Simulation summary

zinc-blende AlAs (#216), (111) biaxial strain, ε = +1.6% by r²SCAN => mean electron mass 0.32 electron masses [experimental value: unstrained AlAs (zinc blende, F-43m): electron mass = 0.71 m_e (density-of-states)]
Zn₃CaO₄ (#215) by PBE+D3(BJ) => elastic constant C44 27.57 GPa, Poisson's ratio (Hill average) 0.416, longitudinal speed of sound in a polycrystal 5.278 km/s, transverse speed of sound in a polycrystal 1.999 km/s, elastic Debye temperature 285.7 K
ZrHf₂CN₂ (#156) by PET-OMat-S (machine-learned potential) (remark: without LO-TO splitting) => top optical phonon 598 cm⁻¹
B32 AlLi, -1% uniaxial strain parallel to [110] by PBEsol => volume 16 Å³ per atom
AuAgMg₂ (#123) by vdW-DF-C09 => volume 18 Å³ per atom
tetragonal YC2 (I4/mmm) by PBEsol => volume 13 Å³ per atom [experimental value: volume = 13.95 Å³/atom (diffraction)]
ordered AlP₀.₅As₀.₅ (#156) by GW (G₀W₀@PBE) => computed band gap 2.4 eV
beta-cristobalite-like CO₂ by PBEsol => shear modulus (Hill average) 127.0 GPa, Young's modulus (Hill average) 296.1 GPa, elastic constant C11 311.2 GPa, elastic constant C12 -21.58 GPa, elastic constant C13 122.3 GPa [experimental value: CO2 (solid, Pa-3): Young's modulus = 13.12 GPa (80 K)]